Simulation summary

Within DFT-HSE06, tripotassium hexahydridoaluminate (space group P2₁/c, No. 14) is found to have a theoretical smallest direct band-gap energy E_g,dir of 4.09 eV.
Within DFT-r2SCAN, ordered MgHf₀.₅Zr₀.₅As₂ (space group I-4m2, No. 119) is found to have an average volume per atom of 20.6 Å3/atom.
Within DFT-r2SCAN, Au₂HfRh (space group Pmmn, No. 59) is found to have a formation energy from the elements of -0.62 eV/atom.
Within VASP (PBEsol with hybrid band edges), lithium-doped CuI with a dopant concentration of 10^17.9 cm⁻³, grown at 100 °C and anion share 0.8 is found to have a log₁₀ of the hole density in cm⁻³ of 18.24, an acceptor energy level of 0.150 eV and a log10(compensating charge concentration [cm^-3]) of 14.42.
B19 VPt (space group Pmma) (no spin) was studied in r²SCAN+rVV10, where its density ρ equals 14.71 g/cm3, its atomization energy per atom equals 6.13 eV/atom and its DOS at E_F equals 0.91 per eV per atom.
Within VASP (r²SCAN) with the Fermi model, 100 nm of Ge with 4×10²⁰ cm⁻³ Ga on 1×10¹⁶ cm⁻³ Sb, after 0.055 s at 780 °C is found to have an electrically active impurity concentration at the surface of 39.8 10¹⁹ cm⁻³.
Cl₆Na₃Tb (space group R-3, No. 148) was studied in DFT-r2SCAN (remark: 4f moments left out), where its net magnetization equals 0.00 Bohr magnetons per atom.
Within our DFT code (r²SCAN), MoS2, doped with 10^20.5 cm⁻³ Ta, grown at 1100 °C with anion share 1 (remark: an upper limit) is found to have a log10(compensating charge concentration [cm^-3]) of 12.
Within r²SCAN+rVV10, a (10-10)-oriented surface of Po₂Ra₃S₃Sc (space group P6₃/mcm, No. 193) is found to have an electron work function of 1.82 eV.
RbAu4Sn5 (space group P-6m2) was studied in DFT-r2SCAN, where its net magnetization equals 0.00 Bohr magnetons per atom.
ScHf10N12 (space group R3m) was studied in DFT-r2SCAN, where its net magnetization equals 0.00 Bohr magnetons per atom.
Within DFT-r2SCAN, ClN₃Ta₂ (space group C2/m, No. 12) is found to have a formation energy from the elements of -1.25 eV/atom.
O₃₆Sn₁₃Zr₅ (space group P-1, No. 2) was studied in DFT-r2SCAN, where its average volume per atom equals 12.1 Å3/atom.
When MgMoO4 (C2/m) is measured, the optical gap is 4.97 eV (the energy at which the edge's Urbach tails converge, from 100 to 500 K, by optical absorption, on a single crystal). Within DFT-r2SCAN, β-magnesium molybdate is found to have a theoretical smallest direct band-gap energy E_g,dir of 4.15 eV.
Within VASP (r²SCAN) with the Fermi model, silicon with an initial As concentration of 4×10²⁰ cm⁻³ in the top 60 nm and 5×10¹⁸ cm⁻³ background B, after 5 s of diffusion at 1150 °C and 1.6 times the interstitial level is found to have a drive-in length of 52.2 nm, a R_sh of 95.6 Ω/sq, a slope of the dopant profile at the junction of 8.30 nm/decade and an electrically active impurity concentration at the surface of 15.1 10¹⁹ cm⁻³.
Within DFT-r2SCAN, a (001)-oriented surface of Ir₂KSb₂ (space group I4/mmm, No. 139) is found to have an electron work function of 1.25 eV.